First-principles data

[r²SCAN] Ba5Nb4O15 [P-3m1]: mean atomic volume = 14.4 A^3/atom [measured: volume 14.28 Å³/atom (298 K, diffraction)]
[BEEF-vdW] Sc4PtIn3 (110) [P4/mmm], 11.4 Å thin film: work function = 3.90 eV
[PET-OMat-S+D3(BJ) (machine-learned potential)] YScGa2N4 [P2/m], neutral vacancy on the Sc sublattice, 32-atom supercell, elemental reference states: formation enthalpy = 8.27 eV
[MACE-MPA-0 (machine-learned potential)] KFeCl4 (potassium tetrachloroferrate(III)) [P21/c], (001) surface plane, 4.9 Å thin film: γ_surf = 0.05 J m-2
[PBEsol] InGa5P6 [Pmm2], neutral vacancy on the P sublattice (site 2 of 4), 24-atom supercell, elemental reference states (remark: doubtful): formation enthalpy = 3.24 eV
[r²SCAN+rVV10] Fe11Co2Pt2Ni [Pmm2], Ga dopant on a Fe site (site 5 of 7), 1 out of 22 (remark: doubtful: it includes the strain energy of another functional's geometry): substitution energy E_sub = -0.47 eV
[HSE06] Hf2CrN3 [P-3m1], Co dopant on a Cr site, 1 out of 8: total magnetization of the cell = 18.2 μ_B, highest spin magnetic moment among all atomic sites = 2.408 μ_B
[r²SCAN] YHf5N6 [C2/m], neutral vacancy on the Hf sublattice (site 2 of 3), 36 atoms per supercell: average nearest-neighbor outward relaxation at the defect site = 0.120 Å, largest atomic shift in the host crystal = 0.138 Å
[PBEsol] Ge7C [Pm]: average DOS within approximately ±0.4 eV of the Fermi level = 0.134 states/eV per atom
[r²SCAN] TiNi9Sb2 [P4/mmm], neutral Sb-on-Ti antisite, 48-atom supercell, elemental reference states: formation enthalpy = 1.59 eV
[SCAN] A15 Ta3Pt: mean atomic volume = 16.7 A^3/atom
[WC] ZnTe [P6422]: calculated largest energy gap near the Fermi level = 0.607 eV, calculated E_LUMO − E_HOMO = 0.607 eV [measured: ZnTe (cubic, F-43m): band gap 2.25 eV (300 K)]
[HSE06] ordered GaP0.8Sb0.2 [I-4], neutral O interstitial, 30-atom supercell, elemental reference states (remark: doubtful: it includes the strain energy of another functional's geometry): formation enthalpy = -1.32 eV
[HISS] BaCu2GaS4 [I-42m]: average DOS within approximately ±0.4 eV of the Fermi level = 0.326 states/eV per atom
[PBEsol] Sr2Pt3Sn [R-3m], neutral Pt self-interstitial, 24-atom supercell, elemental reference states: formation enthalpy = 3.15 eV
[r²SCAN] Cs2SnHgBr6 [R-3], (11-20) surface, 12.0 Å film: E_vac − E_VBM = 5.77 eV
[PBE0-1/3] cubic hafnium(IV) nitride, Ir dopant on a Hf site, 1 out of 12 (remark: doubtful): calculated largest energy gap near the Fermi level = 2.040 eV [measured: undoped Hf3N4 (I-43d): band gap 2.05 eV (soft X-ray absorption and emission spectroscopy)]
[HISS] Y2TeSe [P63/mmc]: average DOS within approximately ±0.4 eV of the Fermi level = 0.291 states/eV per atom
[r²SCAN] Hf4ZnC2Sb [P-6m2], neutral vacancy on the Hf sublattice (site 1 of 2), 32 atoms per supercell: average DOS within approximately ±0.4 eV of the Fermi level = 0.431 states/eV per atom
[N12] Cs3CoCl5 [I4/mcm]: highest spin magnetic moment among all atomic sites = 2.375 μ_B [measured: ordered moment 3.2 μB (tetragonal, for Co, neutron diffraction)]
[MS1] Ba6NiAu (10-10) [P-31c], 13.3 Å thin film (remark: doubtful: it includes the strain energy of another functional's geometry): γ_surf = 0.34 J m-2
[PBEsol+U] Cs2Cu3HfF12 [R-3m] (remark: not the ground state): highest spin magnetic moment among all atomic sites = 0.781 μ_B
[r²SCAN] YMn2PN (100) [Cmcm], 5.4 Å thin film: γ_surf = 1.81 J m-2
[HSE06] ordered BaSe0.5Te0.5 [P4/mmm], neutral vacancy on the Te sublattice, 32 atoms per supercell: total magnetization of the cell = 0.000 μ_B, highest spin magnetic moment among all atomic sites = 0.000 μ_B
[r²SCAN] 2H delafossite YCuO2, Cd dopant on a Cu site, 1 out of 8: cell parameter a = 3.520 Å, cell length c = 11.60 Å, doped-site bond distance d_avg, averaged over the 2 nearest neighbours = 2.145 Å, relative change in volume per atom = 1.379 %
[PBEsol] Ti6CuSe2 [P-62m]: formation energy = -0.64 eV per atom
[vdW-DF-cx] ordered HfZr0.5Ti1.5In [Fmmm] (remark: doubtful: it includes the strain energy of another functional's geometry): energy relative to the composition-weighted average of HfTi2In and HfZr2In in their P4/mmm forms = 14.20 meV per atom
[r²SCAN+SOC] V14WMo [Cmmm], neutral V vacancy (site 5 of 6), 32-atom cell, from the pure elements: formation enthalpy = 3.15 eV
[mBEEF] Li2PtBr6 [P-31m]: electron effective mass = 2.06 mₑ
[HSE06] Nb2IrAl3 (10-10) [P63/mmc], 4.5 Å thin film: calculated energy gap = 0.00 eV
[r²SCAN+SOC] UAs [Fm-3m], (001) surface, 11.4 Å film (remark: doubtful: it includes the strain energy of another functional's geometry): γ_surf = 0.81 J m-2
[HSE06] Ru7CuAl6 [P4/mmm], Ge dopant on an Al site (site 2 of 3), doped with 16.7% germanium: average DOS within approximately ±0.4 eV of the Fermi level = 0.600 states/eV per atom